Calculations on CuZnAl$_4$ (space group I422, No. 97) with PBEsol yield a D(E) averaged from about 0.2 eV below to about 0.2 eV above E$_F$ of 0.282 states/eV per atom.
Calculations on Na2Bi2S3Te (space group Cm) with PBE (remark: without LO-TO splitting) yield a highest phonon wavenumber at q = 0 (without LO–TO splitting) of 225 cm⁻¹.
With PBE, we obtain for an atomically thin sheet of AsSbCl3I3 (remark: doubtful) an ionization potential (IP) of 6.92 eV.
Calculations on SnGeN$_2$ (space group Ima2, No. 46) with PBE yield a unit-cell parameter a of 5.709 Å, a unit cell dimension b of 7.812 Å, a c of 5.158 Å, a crystallographic density D$_x$ of 6.334 g/cm3, a mean NN distance of 1.979 Å and a separation of the closest pair of atoms of 1.856 Å.
With LDA, we obtain for substitutional Mn on the Co site (Mn$_\text{Co}$) in CoNiSi$_4$ (space group P4/mmm, No. 123) (1 in 4) (remark: doubtful: it includes the strain energy of another functional's geometry) a substitution energy E$_{sub}$ of 1.17 eV.
With PBEsol, we obtain for a neutral H interstitial in K2PtF6 (space group P-3) (27-atom cell) a maximum change in position of a host atom of 0.634 Å.
Calculations on substitutional Cd on the Ga site (Cd$_\text{Ga}$) in gallium(III) antimonide (6.25% Cd) with r2SCAN yield a unit-cell parameter a of 6.149 Å, an average distance from the dopant site to its 4 nearest neighbors of 2.759 Å and a relative variation of the volume per atom of 0.760 %.
Calculations on a neutral B interstitial defect (B$_\text{i}$) in WMo$_3$N$_4$ (space group P$\bar{6}$m2, No. 187) (32-atom cell, from the pure elements) with vdW-DF-cx (remark: doubtful: it includes the strain energy of another functional's geometry) yield a defect formation enthalpy ΔH$_f$ of 5.05 eV.
With LDA, we obtain for a neutral Sn antisite on the Ge site (Sn$_\text{Ge}$) (next to 4 Ge) in SnGe$_2$ (space group P$\bar{3}$m1, No. 164) (24-atom cell) a D(E) averaged from about 0.4 eV below to about 0.4 eV above E$_F$ of 0.055 states/eV per atom.
Calculations on a neutral O interstitial defect (O$_\text{i}$) in ZrSiC$_2$ (space group R3m, No. 160) (64-atom cell, from the pure elements) with PBEsol yield a defect formation enthalpy ΔH$_f$ of -2.60 eV.
With WC, we obtain for Hf$_2$ZrTiO$_8$ (space group P$\bar{4}$2m, No. 111) (remark: doubtful: it includes the strain energy of another functional's geometry) an energy of mixing ΔE$_{mix}$ (reference states: HfZrO$_4$ and HfTiO$_4$, both in space group Pban) of -8.940 meV per atom.
With PET-OMAD-S (machine-learned potential), we obtain for IrPt$_3$Si$_4$ (space group Pm, No. 6) a B$_0$ of 197 GPa.
Calculations on the (100) surface of Ga2AlAs3 (space group Imm2) (6.0 Å film) with HSE06@PBE yield a computed minimum direct energy gap of 1.442 eV.
With rSCAN, we obtain for Fe$_2$AlB$_2$ (space group Cmmm, No. 65) a D(E) averaged from about 0.4 eV below to about 0.4 eV above E$_F$ of 0.223 states/eV per atom, a spin polarisation of the electronic states near the Fermi level of 10.13 % and a maximum site-projected spin moment of 1.570 Bohr magnetons. Measurements on it find an ordered moment of 1.19 μB (powder, for Fe, 2 K, saturation magnetization per Fe atom).
Calculations on fcc Fe (space group Fm-3m) with PBE yield a D(E) averaged from about 0.2 eV below to about 0.2 eV above E$_F$ of 1.486 states/eV per atom, a mean Fermi speed of 3.761 10⁵ m/s, a spin polarisation of the electronic states near the Fermi level of 13.73 % and a maximum site-projected spin moment of 1.014 Bohr magnetons. Experimentally, it has an ordered moment of 0.7 μB (γ (fcc), for Fe, approximate, metastable γ-Fe at low temperature).
Calculations on plumbous bromide (space group R$\bar{3}$m, No. 166) with r2SCAN+rVV10 yield a computed minimum direct energy gap of 2.915 eV. Experiment gives PbBr2 (Pnma) a band gap of 4.1 eV (8 K, two-photon excitation spectroscopy).